A lead substitutional on indium (site 1 of 2) in In3AlP4 [#121] (1 out of 12) was studied in r2SCAN, where its calculated largest energy gap near the Fermi level equals 0.804 eV and its calculated energy gap between occupied and unoccupied states equals 0.000 eV. As measured, In3AlP4 (alloy, P63mc) has a band gap of 2.05 eV (nanostructure, 300 K, cathodoluminescence). Within LDA, the (100) surface of BeHg2Te3 [Cmc21] (6.5 Å film) is found to have a CBM depth below vacuum of 4.20 eV. Cu4C4N4SeS3 [#160] was studied in HISS+SOC, where its direction-averaged hole mass mh (harmonic mean) equals 0.630 m0. CrNi4 (001) [#87] (3.4 Å thick) was studied in r2SCAN+SOC, where its surface energy per unit area equals 2.21 J/m². A slab model of the (10-10) surface of MgAl2B6 (~14 Å thick ({11-20} of the parent hexagonal lattice), outermost Al replaced by Sn) was studied in LDA, where its N(E) within ~0.2 eV of EF equals 0.169 states/eV per atom. Within PBEsol, RuCoCu2 [#123] is found to have a lattice parameter a of 2.495 Å and a c of 7.589 Å. Within HISS, face-centered cubic zirconium (110) (11.0 Å thick) is found to have a work function of 3.13 eV. In the lab, Zr (P63/mmc) shows a work function of 4.13 eV (thermionic emission). Within HSE06, a germanium substitutional on gallium in Ba3Zn4Ga2 [#12] (with 16.7% germanium) is found to have a N(E) within ~0.4 eV of EF of 0.576 states/eV per atom. BaInTeO6 [P312] was studied in r2SCAN, where its mean atomic volume equals 16.3 Å^3/atom. A niobium substitutional on tungsten in double perovskite Ca2MnWO6 (1 out of 4) was studied in r2SCAN+rVV10 (remark: not the ground state), where its M_tot per cell equals 19 Bohr magnetons and its largest local spin magnetic moment μ_spin equals 4.175 Bohr magnetons. Within LDA, a gold substitutional on ruthenium (site 4 of 4) in Ru4Co9Cu [#156] (with 25% gold) (remark: doubtful) is found to have a N(E) within ~0.4 eV of EF of 1.133 states/eV per atom, a spin polarization near EF of -29.61 %, a M_tot per cell of 9.848 Bohr magnetons and a largest local spin magnetic moment μ_spin of 1.733 Bohr magnetons. The (010) surface of PdNiAu2Sn6 [P21/c] (12.8 Å film) was studied in PBEsol, where its work function equals 4.28 eV. A neutral interstitial hydrogen atom in SrCa2CuF8 [#2] (cell size N_atoms = 36) was studied in MS0, where its M_tot per cell equals 2 Bohr magnetons and its largest local spin magnetic moment μ_spin equals 0.651 Bohr magnetons. Within HSE06, ZrIn7S8 [Cm] (close pair) is found to have a calculated energy gap between occupied and unoccupied states of 0.000 eV. A neutral Ga-on-Pd antisite in HfRuPdGa [I-4m2] (32-atom cell, from the pure elements) was studied in N12 (remark: doubtful: it includes the strain energy of another functional's geometry), where its formation energy equals 1.52 eV. Within HSE06, TiSi3C4 [#38] is found to have a calculated largest energy gap near the Fermi level of 2.390 eV and a calculated energy gap between occupied and unoccupied states of 2.390 eV. CaIn3Bi2 (001) [#15] (13.2 Å thick) was studied in WC (remark: doubtful: it includes the strain energy of another functional's geometry), where its surface energy per unit area equals 0.55 J/m². A two-dimensional structure of InGaSe3 [#11] (1-layer) was studied in LDA (remark: doubtful: it includes the strain energy of another functional's geometry), where its enthalpy of formation equals -0.34 eV per atom. Within HSE06, the (100) surface of MnB [Cmcm] (7.3 Å film) is found to have a net magnetization of 1.58 μB/atom. A nickel substitutional on silver in Mg4Pt2Ag [#166] (1 out of 4) was studied in PBEsol, where its N(E) within ~0.4 eV of EF equals 0.357 states/eV per atom. Hf4VS8Se2 [#8] was studied in rVV10, where its N(E) within ~0.4 eV of EF equals 0.293 states/eV per atom, its spin polarization near EF equals 71.69 % and its largest local spin magnetic moment μ_spin equals 1.083 Bohr magnetons. Within HISS, the (100) surface of Li2EuGeS4 [I-42m] (9.7 Å film) is found to have a net magnetization of 0.88 μB/atom. Within HSEsol, the (010) surface of CaPb4S5 [Immm] (8.8 Å film) is found to have an E_vac − E_VBM of 4.74 eV. A cobalt substitutional on tin in cubic tin(IV) oxide [#205] (1 out of 8) was studied in PBEsol, where its M_tot per cell equals 1 Bohr magnetons and its largest local spin magnetic moment μ_spin equals 0.711 Bohr magnetons.